First-principles data

With Boltzmann equation in PET-MAD, on a structure that the potential relaxed and DFT didn't, we obtain for MgAlSbTe in R3m, No. 160 (temperature: 300) a mean lattice thermal conductivity at 300 K by the Boltzmann equation in a learned potential of 18.96 W/(m K), a lattice thermal conductivity in its best direction at 300 K by the Boltzmann equation in a learned potential of 21.11 W/(m K), a lattice thermal conductivity in its worst direction at 300 K by the Boltzmann equation in a learned potential of 14.66 W/(m K), a ratio of the best direction's lattice thermal conductivity to the worst's at 300 K by the Boltzmann equation in a learned potential of 1.44, a mean lattice thermal conductivity with one isotope of each element at 300 K by the Boltzmann equation in a learned potential of 20.01 W/(m K) and a mean width of the phonons, as a share of their frequency, at 300 K by the Boltzmann equation in a learned potential of 0.45 %.
Calculations on Rb2Tl2PdSn2Te9 in Fmmm, No. 69 with r²SCAN+rVV10 yield a formation energy of -0.49 eV/atom.
With vdW-DF3-opt2, we obtain for PdRe2O8 in C2/c a magnetic moment of 0.00 μB/atom.
With Boltzmann equation in PET-MAD, on a structure that the potential relaxed and DFT didn't, we obtain for Mg3Sb2 in C2/m, No. 12 (temperature: 300) a share of the lattice thermal conductivity that is tunnelling between modes at 300 K by the Boltzmann equation in a learned potential of 45.06 %, a share of the heat-carrying phonons' scattering that is by four-phonon collisions at 300 K by the Boltzmann equation in a learned potential of 9.6 %, a free path beyond which half of the heat is carried at 300 K by the Boltzmann equation in a learned potential of 7.5 nm, a lattice thermal conductivity along a at 300 K by the Boltzmann equation in a learned potential of 0.67 W/(m K) and a lattice thermal conductivity along b at 300 K by the Boltzmann equation in a learned potential of 0.76 W/(m K). As measured, Mg3Sb2 (P-3m1) has a thermal conductivity of 1.55 W/(m K) (single crystal, in the basal plane, steady state below 300 K).